Calculations on ordered AlAs0.75Sb0.25 (R3m, No. 160) (external pressure of 2 GPa) with GFN1-xTB (tight binding) yield a cell volume per atom of 21.9 Å3/atom.

With DFT (r2SCAN), we obtain for the Pd-Au compound PdAu3 (I4/mmm, No. 139) (-0.75% axial strain in the [001] direction) a cell volume per atom of 16.9 Å3/atom.

Calculations on rubidium niobium oxide (Rb3NbO8) (I-42m, No. 121) with DFT-PBE yield a cell volume per atom of 17.8 Å3/atom.

With PET-OMAD-S (machine-learned potential), we obtain for PbSi3C4 (Amm2, No. 38) (Amm2 site ordering) a cell volume per atom of 12.1 Å3/atom.

Calculations on LuNaCs2Cl6 double perovskite with CHGNet 0.3.0+D3(BJ) (machine-learned potential) yield a cell volume per atom of 29.9 Å3/atom.

With MACE-MPA-0 (machine-learned potential), we obtain for the Fe-Co-Ni compound Fe2CoNi (Pmmm, No. 47) (-0.5% axial strain in the [010] direction) a cell volume per atom of 11.5 Å3/atom.

With DFT (r2SCAN), we obtain for ZnCdSeS (Pmm2, No. 25) ((001) biaxial strain, ε = -1%) a cell volume per atom of 23.8 Å3/atom.

Calculations on cesium mercury titanium fluoride (Cs2HgTiF6) (Fm-3m, No. 225) (external pressure of 3 GPa) with DFT-PBEsol yield a cell volume per atom of 19.6 Å3/atom.

With DFT-PBEsol, we obtain for Ga8P3NAs4 (R3m, No. 160) ((0001) biaxial strain, ε = +1.5%) a cell volume per atom of 20.6 Å3/atom.

Calculations on rutile (TiO2) ((001) biaxial strain, ε = +2.4%) with PET-OMat-S (machine-learned potential) yield a cell volume per atom of 11.1 Å3/atom. In experiments on unstrained TiO2 (P42/mnm), the volume is 10.39 Å³/atom (300 K, diffraction).

With PET-MAD-S 1.6 (machine-learned potential), we obtain for ZrHfGe4Si2O16 (C2/m, No. 12) ((001) biaxial strain, ε = -0.75%) a cell volume per atom of 9.7 Å3/atom.

With DFT-PBE, we obtain for manganese zirconium oxide (MnZrO3) (R-3, No. 148) a cell volume per atom of 12.4 Å3/atom.

Calculations on hexagonal Rb3As ((0001) biaxial strain, ε = +1%) with MACE-MPA-0 (machine-learned potential) yield a cell volume per atom of 44.5 Å3/atom.

Calculations on SnSi4C5 (I-4) with DFT-PBEsol yield a cell volume per atom of 11.3 Å3/atom.

With PET-OMAD-S (machine-learned potential), we obtain for AlB2-type YB2 (P6/mmm, No. 191) (-1.5% axial strain in the [1-100] direction) a cell volume per atom of 11.7 Å3/atom. Experimentally, unstrained YB2 (P6/mmm) has a volume of 12.12 Å³/atom (diffraction).

Calculations on lutetium aluminum oxide (LuAlO3) (R3m, No. 160) with DFT-PBE yield a cell volume per atom of 11.7 Å3/atom.

Calculations on ordered TiSi0.5Ge1.5 (C2, No. 5) with PET-MAD-S 1.6 (machine-learned potential) yield a cell volume per atom of 15.4 Å3/atom.

With DFT-PBEsol, we obtain for Sn4S5Se3 (R3m) (-1.5% uniaxial strain along [1-100]) a cell volume per atom of 24.2 Å3/atom.

Calculations on B2NP (P3m1) with PET-OMat-S (machine-learned potential) yield a cell volume per atom of 8.8 Å3/atom.

With rev-vdW-DF2, we obtain for PdSeS (P21/c, No. 14) (+1% axial strain in the [001] direction) a cell volume per atom of 20.2 Å3/atom.

With MACE-MPA-0 (machine-learned potential), we obtain for ordered Sn0.5Si0.5O2 (Cmmm, No. 65) ((100) biaxial strain, ε = -4.5%) a cell volume per atom of 9.5 Å3/atom.

Calculations on LiMgPdSn-type CoFeMnGe with optB88-vdW yield a cell volume per atom of 11.5 Å3/atom.

Calculations on Fe2CoNiB4 (Pm) with PET-OMat-S (machine-learned potential) yield a cell volume per atom of 7.9 Å3/atom.

With DFT-PBEsol, we obtain for GeTi2O6 (C222) a cell volume per atom of 19.0 Å3/atom.